Computed values

With DFT-PBEsol, we obtain for AuAlO2 (R-3m) (started as R-3m) a lattice parameter along the a axis of 2.898 Å, a c-axis lattice parameter of 18.26 Å, a crystallographic density D_x of 9.601 g/cm^3, a mean nearest-neighbour distance of 1.966 Å and a d_min(Au–any atom) of 2.098 Å. With DFT-PBEsol, we obtain for trigonal MgZnNF (No. 156) a cell volume per atom of 14 Å^3/atom. With HSE06@PBE, we obtain for rhombohedral KLiNb2O6 (No. 146) a calculated bandgap of 6.0 eV. With PBE+D3(BJ), we obtain for WMo3S8 (Pmm2) a cell volume per atom of 17 Å^3/atom. In the lab, Sb (Pm-3m) at ambient pressure shows a volume of 31.55 Å³/atom (diffraction). Calculations on cubic antimony (No. 221) (at 1.5 GPa) with DFT (LDA) yield a cell volume per atom of 28 Å^3/atom. With DFT (r2SCAN), we obtain for trigonal ZrTaNb2N4 (No. 156) (+2.4% biaxial strain in the (0001) plane, other dimensions held) a density of states within about 0.2 eV of the Fermi energy of 0.254 states/eV per atom, a strain-induced change in total energy of 29.07 meV/atom and an avg. in-plane stress (+ = tension) of 17.00 GPa. Calculations on monoclinic Pt7NiGeSi7 (No. 6) with DFT-PBE yield a density of states within about 0.4 eV of the Fermi energy of 0.279 states/eV per atom. With DFT-PBE, we obtain for rhombohedral In2GaAlO6 (No. 146) a formation energy from the elements of -1.9 eV per atom. Calculations on rhombohedral Sc3Al2N5 (No. 166) with SevenNet-0 (machine-learned potential) yield a cell volume per atom of 10 Å^3/atom. With rVV10, we obtain for Sn4C9Si3 (P3m1) (at 8 GPa) a lattice parameter along the a axis of 2.935 Å, a c-axis lattice parameter of 26.42 Å, a crystallographic density D_x of 5.622 g/cm^3, a mean nearest-neighbour distance of 1.860 Å, a smallest first-neighbour distance of carbon of 1.537 Å and a distance from carbon to the furthest atom in its first coordination sphere of 2.188 Å. Calculations on tetragonal CoAl3 (No. 123) with DFT-PBE yield an incompressibility of 106 GPa. Measurements on CrSi2 (P6222) find a bulk modulus of 172 GPa (single crystal). Calculations on tetragonal chromium disilicide (No. 139) with DFT-PBE yield an incompressibility of 195 GPa.